Computed values

Calculations on beta2-ThNa2F6 with HSE06 yield a computed smallest valence-to-conduction band separation at the same k-point of 9.17 eV.

With VASP (PBEsol with hybrid band edges), we obtain for ZnTe, doped with 10^18 cm⁻³ Li, grown at 1000 °C with anion share 0 a log₁₀ of the free-hole density n_h in cm⁻³ of 17.11, an acceptor level E_A of 0.0447 eV, a log10 dopant solubility [cm^-3] of 21.08 and a chemical potential excess over saturation of -0.646 eV.

Calculations on antiferroelectric orthorhombic sodium niobate in Pbcm with r2SCAN yield a computed VBM–CBM gap of 2.91 eV. Measurements on it find a band gap of 3.78 eV (295 K, spectroscopic ellipsometry).

With r2SCAN+rVV10, we obtain for the (010) surface of CrB-type calcium monosilicide a specific surface energy of 0.66 J m⁻².